1. SnCdS2 (space group No. 156): PBEsol volume 24.9 Å³ per atom
2. Ca2AuSn (space group No. 123): r²SCAN ρλ along the c-axis 40.77 10⁻¹⁶ Ω m²
3. cubic double perovskite Cs2InBiCl6: B1WC volume 35.3 Å³ per atom
4. CaMg2Ag3 (space group No. 123): HSE06 calculated band gap 0.00 eV
5. LaScO3 (lanthanum scandate) (space group No. 148): r²SCAN calculated band gap 4.47 eV [observed: LaScO3 (Pnma): band gap = 6.0 eV (onset of optical conductivity)]
6. CuHg2GaSe4 (space group No. 82): r²SCAN unit-cell parameter a 5.928 Å, c-axis lattice parameter 11.55 Å, mass density 6.956 g/cc, average distance from each atom to its closest neighbor 2.478 Å
7. SrV2O6 (strontium metavanadate) (space group No. 12), +0.8% biaxial strain in the (010) plane: WC calculated Eg (direct) 2.741 eV
8. Ge2Sn2S3Se (space group R3m), +3.38% shear strain between [1-100] and [0001]: rev-vdW-DF2 frequency of the lowest Γ-point optical mode (negative values denote imaginary frequencies) 43.54 cm^-1